First-principles data

optB88-vdW gives RbGeSbBr6 in P312 (+1% uniaxial strain along [0001]) (remark: doubtful: it relaxed to a cell whose proportions differ from the given one's by over 8%) a volume of 38 Å^3/atom.
MACE-MPA-0 (machine-learned potential) gives Li$_{3}$Au in No. 225 a volume of 16 Å^3/atom. In the lab, it shows a volume of 15.64 Å³/atom (diffraction).
DFT (r2SCAN) predicts that BaZnGa$_{3}$ in No. 119 has a volume of 22 Å^3/atom.
DFT (PBEsol) predicts that GeSiC$_{2}$ in No. 160 (under an applied pressure of 5 GPa) has a volume of 11 Å^3/atom.
DFT (r2SCAN) gives Ta2TiW3 in Cmmm a volume of 17 Å^3/atom.
r²SCAN+D4 predicts that AsSBr in No. 11 has a volume of 26 Å^3/atom.
r²SCAN+SOC predicts that Zr4Al in I4/m has a volume of 22 Å^3/atom.
hybrid DFT (HSE06) predicts that Ga$_{2}$AlBSb$_{4}$ in No. 156 (-2% biaxial strain parallel to (0001)) has a volume of 25 Å^3/atom.